Simulation summary

crystal & space group & case & functional & computed energy band gap [eV] & measured \\
\hline
WMoSe4 & Pmma, orthorhombic & (001)-plane biaxial strain: +1% & r²SCAN+D3(BJ) & 1.04 & Mo0.5W0.5Se2 (monolayer, P63/mmc): optical gap 1.65 eV (monolayer, 12 K, photoluminescence) \\